DFT results

compound & symmetry & system & method & remark & result & lab value \\
\hline
D03 Mn$_3$Si & - & uniaxial [111] strain of -1% & MACE-MPA-0 (machine-learned potential) & - & strain energy per atom 1.027 meV/atom; σ (uniaxial, tension positive) -3.059 GPa & - \\
W2Co3Cu & R-3m & on the lattice of Nb2Co3Cu & PBEsol+DMFT & - & maximum long-time d-shell magnetic moment in the paramagnetic phase 0.428 μB; largest instantaneous d-shell moment m$_{inst}$ 1.536 μB; quasiparticle mass enhancement 1.469 & - \\
C6HBr2N3O6 & C2 & - & HSE06+D3 & - & average volume per atom 14.5 Å3/atom & volume = 14.61 Å³/atom (296 K, diffraction) \\
RbCuInF6 & P312 & - & DFT-LDA & - & largest local magnetic moment (spin contribution) 0.740 μB & - \\
C3H6O & P21/c & at 3 GPa & rVV10 & doubtful & directionally averaged hole effective mass (harmonic mean) 4.554 mₑ & - \\
SrAuSn$_3$ & I4mm & - & HSE06 hybrid DFT & - & electronic density of states near the Fermi level (within about 0.2 eV) 0.249 states/eV per atom & - \\
NaAlSe$_2$ & I-42d & lattice parameters set to AgAlSe$_2$ values & GGA-PBEsol & - & directionally averaged hole effective mass (harmonic mean) 1.635 mₑ & - \\
Sc$_4$SbTe$_3$ & Pmm2 & - & MACE-MPA-0 (machine-learned potential) & without LO-TO splitting & ω$_{max}$(Γ) 195 cm⁻¹ & - \\